Simulation summary

Crystal; Space group; Case; Method; Volume [Å^3/atom]; experiment
ordered HgSe0.5Te0.5; #160; (10-10) biaxial strain, ε = +1%; DFT (LDA); 31.2; -
PdPtCo2O4; #12; (010) biaxial strain, ε = -2%; SevenNet-l3i5 (machine-learned potential); 10.7; -
high-temperature tetragonal lanthanum cuprate; -; uniaxially strained by +2% along [001]; DFT (r2SCAN); 13.6; unstrained La2CuO4 (Cmce): volume 13.58 Å³/atom (diffraction)
β-mercury sulfide; #216; -; revPBE; 27.8; volume 25.05 Å³/atom (diffraction)
BaSnS2; #14; (010) biaxial strain, ε = +1%; PET-OMat-S (machine-learned potential); 31.4; unstrained BaSnS2 (P21/c): volume 28.57 Å³/atom (diffraction)
Al2PBi; #166; -; DFT (r2SCAN); 20.7; -
Fe2ZrSi2; #139; (001) biaxial strain, ε = +1.2%; rev-vdW-DF2; 13.9; -
InGa6AlN8; #111; (001) biaxial strain, ε = -1.2%; GFN1-xTB (tight binding); 13.2; -